Calculated properties

Zr3GeO8 (I-42m), +0.8% biaxial strain in the (001) plane by rigid-ion Morse (force field) => strain energy per atom 2.708 meV/atom, mean biaxial stress (tension positive) 4.816 GPa
Al₃As₂Sb (P3m1, no. 156) by PBEsol => atomic volume 25 Å3/atom
Ga₅AlSb₆ (Pm, no. 6) by PET-OMat-S (machine-learned potential) => atomic volume 30 Å3/atom
NaAg4Cl5 (C2/m) by GFN1-xTB (tight binding) => electron band mass 2.76 m0
LaYHf₂O₇ (Imma, no. 74), under biaxial strain of -1% in the (100) plane by PBE0@PBE => theoretical band gap Eg 6.2 eV
TiSiC₂ (P3m1, no. 156), under biaxial strain of -1% in the (0001) plane by PET-OMat-S (machine-learned potential) (remark: without LO-TO splitting) => highest Γ-point phonon frequency 737 1/cm
TiBiFe₂O₆ (R3, no. 146) by PBE => DOS within ~0.2 eV of EF 0.758 states/eV per atom, spin polarisation of the electronic states near the Fermi level 19.71 %, maximum spin magnetic moment on a single atom 3.359 Bohr magnetons
CuMnO₂ (P1̄, no. 2), under 3 GPa pressure by CHGNet 0.3.0 (machine-learned potential) => atomic volume 12 Å3/atom; vs experimental value: CuMnO2 (C2/m) at ambient pressure: volume 11.38 Å³/atom (diffraction)
SnSi₂Ge₃ (Imm2, no. 44) by PBE => a 4.095 Å, b-axis lattice constant 12.29 Å, unit-cell parameter c 5.809 Å, volumetric mass density 4.463 g cm⁻³, average distance from each atom to its closest neighbor 2.463 Å, shortest bond length from Sn to its first coordination sphere 2.626 Å
triiron tetraselenide (C2/m, no. 12), FM ordering by LDA => magnetic moment per atom 0.3 μB per atom; vs experimental value: Fe3Se4 (C2/m): saturation moment per atom 0.1671 μB (powder, experimental value quoted from Tewari 2020)
2H-elemental silver by SCAN => DOS within ~0.2 eV of EF 0.268 states/eV per atom, mean Fermi speed 14.06 10⁵ m/s
Ge2SbAuO5 (P3m1) by rev-vdW-DF2 => atomic volume 15 Å3/atom